DFT results

Crystal  Space group  Case  Theory  Remark  Result  measured
BaMnO6W  P312  neutral Ba interstitial (Ba_{i}), 27-atom cell  r2SCAN+rVV10  -  total spin magnetic moment of the cell 11 μ_B; maximum local spin moment 4.230 μ_B  -
VSe (vanadium monoselenide)  Cmcm  Fe dopant on a vanadium site (Fe_{V}), 1 in 16  r²SCAN  -  total spin magnetic moment of the cell 1 μ_B; maximum local spin moment 3.373 μ_B  -
InNiTiZn  F-43m  neutral vacancy on the Ni sublattice (V_{Ni}), 32-atom cell  GAM  -  DOS within ~0.4 eV of E_F 0.635 states/eV per atom  -
Ru5YZr4  P4/mmm  (110) surface plane, 9.2 Å film  r2SCAN+SOC  doubtful: it includes the strain energy of another functional's geometry  γ_surf 2.2 J m⁻²  -
wolframite-type nickel molybdate  P2/c  Hf dopant on a Mo site (Hf_{Mo}), 1 in 4  HISS  not the ground state; doubtful  computed maximum gap around the Fermi energy 1.138 eV  undoped NiMoO4 (P2/c): band gap = 1.7 eV (polycrystal, 295 K, optical reflectance edge)
GeNiRu3Si2Zr2  Amm2  -  WC  doubtful: it includes the strain energy of another functional's geometry  ΔE_mix vs. Amm2 Zr2Ru3NiSi3 and Amm2 Zr2Ru3NiGe3 19.98 meV/atom  -
CuGaHf4  P4/mcc  (101) surface plane, 8.1 Å film  HSE  doubtful: it includes the strain energy of another functional's geometry  γ_surf 1.8 J m⁻²  -
RbKMgH4  I4mm  neutral K-on-Rb antisite, 63-atom cell, from the pure elements  HSE  doubtful: it includes the strain energy of another functional's geometry  formation energy E_f -0.1 eV  -
AlCu4  -  (110) slab, about 12 Å thick ({210} on the underlying cubic axes), with Ir for the outermost Cu  r²SCAN  -  DOS within ~0.2 eV of E_F 0.447 states/eV per atom  -
LuScO3  P63/mmc  (11-20) surface, 7.0 Å film  GGA-PBEsol  -  electron affinity 1.9 eV  -
AsCSb2Zr4  P-3m1  (11-20) surface plane, 5.4 Å film  HSE  -  work function Φ 4.0 eV  -
InRh2Sn  I4/mmm  (100) surface plane, 6.5 Å film  rev-vdW-DF2  -  DOS within ~0.2 eV of E_F 0.707 states/eV per atom  -